Computed values

At the DFT-PBE level, Li2BiNbO6 in R-3 shows an average volume per atom of 11.6 Å³/atom. At the DFT-r2SCAN level, TaGe2 in P6222 (+0.5% uniaxial strain along [0001]) shows an average volume per atom of 16.1 Å³/atom. As measured, unstrained TaGe2 (P6222) has a volume of 15.79 Å³/atom (diffraction).